DFT results

[PET-OMAD-S (machine-learned potential)] cadmium mercury zinc telluride CdHgZnTe3 [No. 44]: lowest optical phonon at the zone centre (negative if imaginary) = 24.69 cm⁻¹
[MACE-MPA-0 (machine-learned potential)] tantalum pentoxide [No. 25] (remark: doubtful): volume = 13 Å³/atom; vs measured: Ta2O5 (Pmmm): volume 12.73 Å³/atom (diffraction)
[PBEsol+D3] ordered Ge0.5SiSn0.5C [No. 44], at 3 GPa: density of states within about 0.2 eV of the Fermi level = 0.244 states/eV per atom
[CHGNet 0.3.0 (machine-learned potential)] ordered Ge0.5Si1.5C3 [No. 8] (remark: doubtful: it relaxed to a cell whose proportions differ from the given one's by over 8%): volume = 10 Å³/atom
[PET-OMAD-S (machine-learned potential)] Pb2Cd2SnSe5 [R3m]: bulk modulus = 55 GPa
[DFT-PBEsol] sodium bismuth oxide NaBiO2 [No. 166]: mean electron mass = 0.33 m_e
[DFT-PBE] ordered Mg0.5Cd0.25Zn0.25O [No. 156], P3m1 order with 40% unlike pairs: volume = 13 Å³/atom
[HSE06@PBE] tantalum niobium oxide TaNbO5 [No. 6], +2% biaxial strain in the (010) plane: theoretical band gap = 3.9 eV
[DFT-PBE] barium zirconium titanium oxide Ba3Zr2TiO9 [No. 164] (remark: doubtful): hole mass (harmonic mean over directions) = 1.264 m_e
[DFT (LDA)] cubic cobalt hexafluorozirconate (remark: doubtful: the run may have ended in a false, metastable or unconverged electronic or spin state): density of states within about 0.2 eV of the Fermi level = 0.887 states/eV per atom
[r2SCAN+D3(BJ)] orthorhombic tridymite (silica) [No. 20] (remark: without LO-TO splitting): top optical phonon = 1263 cm-1; vs measured: SiO2 (P42/mnm): highest zone-centre phonon 966.2 cm⁻¹ (Raman)
[AM05] zinc hafnium tin oxide Zn2HfSnO6 [No. 146], +4.5% shear strain between [0001] and [11-20]: theoretical smallest direct gap = 2.508 eV